Ag3TiF7 (Cm) by r²SCAN -> average volume per atom 13.5 Å³/atom
HgCuSe2 (P3m1) by PBEsol -> ΔH_f -0.10 eV atom⁻¹
Sc3BSn (Pm-3m) by r²SCAN -> bulk modulus B_0 88 GPa
AlCu2InSSe3 (P1) by PBEsol -> m_h* (harmonic average over directions) 0.288 m_e, VRH shear modulus G 26.77 GPa, E_Hill 71.37 GPa, maximum zone-centre vibrational frequency of the computational cell 397.4 cm^-1, energy of mixing ΔE_mix (reference states: Cu2InAlS4 and Cu2InAlSe4, both in space group I-4) 2.423 meV atom⁻¹, ν_H 0.333
N4TiVZr2 (Cmmm), constrained to the HfZr2TiN4 lattice by r²SCAN (remark: doubtful) -> total magnetic moment per atom 0.19 Bohr magnetons per atom
AgNiYZn (R3m) by SevenNet-l3i5 (machine-learned potential) -> average volume per atom 18.7 Å³/atom
Ga4GeAs2Se (I-42m), on the lattice of Ga4GeSb2Se by HSE06 -> calculated E_g 0.27 eV
Te (P3121), +1% uniaxial strain along [0001] by r²SCAN -> average volume per atom 36.3 Å³/atom [expt.: unstrained Te (P3221): volume = 33.77 Å³/atom (diffraction)]
Hf4AgZn (P4/mmm) by r²SCAN -> c-axis resistivity–mean free path product 29.17 10⁻¹⁶ Ω m²
C2SiTa (P63mc) by r2SCAN+rVV10 (remark: doubtful: it includes the strain energy of another functional's geometry) -> ΔH_f 0.00 eV atom⁻¹
CdI2-type S2Si by HSE06 -> calculated E_g 2.23 eV
ordered HgSe0.2Te0.8 (R3m) by Stillinger-Weber (force field) -> average volume per atom 32.5 Å³/atom
2H-CuO2Y (P63/mmc) by PBEsol -> median optical transition energy E_med 6.098 eV
AsGaInSb (P3m1) by r²SCAN (remark: without LO-TO splitting) -> maximum zone-center phonon frequency (no LO-TO splitting) 254 cm^-1
Ge2NiYZn (F222) by r2SCAN+rVV10 -> average volume per atom 16.6 Å³/atom
AgCuIn2Te4 (I-42m) by TM (remark: doubtful: the gap is so narrow that the bands may be crossed or inverted) -> calculated min. direct gap 0.137 eV